## cesium rubidium potassium antimonide Cs₂RbK₃Sb₂ (P-4m2)
r2SCAN meta-GGA results
magnetic moment: 0.0 μB per atom

## Na3Ni4(BO3)4 (R3)
r2SCAN+U results
magnetic moment: 0.0 μB per atom

## Li₃PS₄ (P-43m)
r2SCAN meta-GGA results
bulk elastic modulus: 12 GPa

## Na5BO4 (I-4)
a learned potential, on a structure that the potential relaxed and DFT didn't results
V_MLIP (MLIP-relaxed geometry, not DFT-relaxed): 12.02 Å³/atom
energy of formation ΔE_f from a machine-learned interatomic potential at the geometry optimized with that potential rather than DFT: -1.821 eV per atom
ML-potential decomposition energy (negative if stable, structure relaxed by the potential and not by DFT): 166 meV/atom

## (C₂N₂SCl₂)₂(Cl₂) (P-1)
r2SCAN+D4 results
volume: 21 Å³/atom

## cesium silver gold chloride Cs₂AgAuCl₆ (P2₁)
r2SCAN+rVV10 results
volume: 30 Å³/atom
experiment: Cs2AgAuCl6 (Fm-3m): volume = 28.53 Å³/atom (diffraction)

## Hg2MnF6 (P-31m)
r2SCAN+U results
formation enthalpy: -2.0 eV per atom

## Ta2BC (Cmcm)
r2SCAN meta-GGA results
bulk elastic modulus: 301 GPa

## Ni3In2Se2 (R-3m)
GGA-PBE results
crystallographic density D_x: 7.57 g cm⁻³
E_hull (compound itself excluded from the hull): -15 meV/atom
crystal binding energy relative to isolated atoms: 3.76 eV per atom
electronic density of states at the Fermi level N(E_F): 0.62 per eV per atom

## barium iron oxide BaFe₂O₄ (P-62c)
r2SCAN+U results
crystallographic density D_x: 4.56 g cm⁻³
E_hull (compound itself excluded from the hull): 7 meV/atom
experiment: BaFe2O4 (hexagonal, P63/mmc): density = 4.78 g/cm³ (298 K, X-ray)

## Mn₂Ge₃O₈ (C2/m), start: HSE06
spin-polarised G₀W₀@HSE06 (with PBEsol+U's spin-orbit coupling added) results
fundamental gap from one-shot GW on top of HSE06 including spin–orbit effects: 4.56 eV
conduction band edge spin splitting (HSE06+G0W0 with SOC): 0.00 eV
offset of the lowest unoccupied d level above the conduction band edge from HSE06-based G₀W₀ including spin-orbit coupling: 2.79 eV

## aluminum chromium selenide Al₂CrSe₄ (I4/m)
HSE06 hybrid DFT results
calculated smallest direct band-gap energy E_g,dir: 3.24 eV